MnFe2Co2Ni7 (P-4m2) by MEAM (force field) → bulk modulus B0 188 GPa
Al1 As5 Ga5 P1 (Pm, #6) by PET-OMat-S (machine-learned potential) → bulk modulus B0 64 GPa
Bi1 Sb1 Te3 (R3m, #160) by PET-OMAD-S+D3(BJ) (machine-learned potential) → bulk modulus B0 44 GPa
Mo1 Ru3 Si3 Ta2 (Amm2, #38) by PET-OMAD-S (machine-learned potential) → bulk modulus B0 246 GPa
Be3 S1 Se5 Zn3 (P3m1, #156) by PET-OMAD-S (machine-learned potential) → bulk modulus B0 71 GPa
Pb3 Si1 (R3m, #160) by PET-MAD-S 1.6 (machine-learned potential) → bulk modulus B0 38 GPa
trilithium antimonide (Li₃Sb) (P4/mmm, #123) by PET-OMat-S (machine-learned potential) → bulk modulus B0 33 GPa
indium monophosphide (InP) (P6₃/mmc, #194) by DFT-PBE → bulk modulus B0 71 GPa [experiment: InP (cubic, F-43m): bulk modulus = 71 GPa]
Cd2 Mg1 O4 Zn1 (Pm, #6) by RPBE → bulk modulus B0 106 GPa
Ga3 In1 P3 Sb1 (Pmm2, #25) by PET-OMAD-S (machine-learned potential) → bulk modulus B0 67 GPa
ZrSi (Fm-3m), on the lattice of ZrAs by DFT-PBE → bulk modulus B0 98 GPa
rhombohedral germanium(II) selenide (R3m, #160) by DFT-PBE → bulk modulus B0 36 GPa [experiment: GeSe (Pnma): bulk modulus = 37.9 GPa]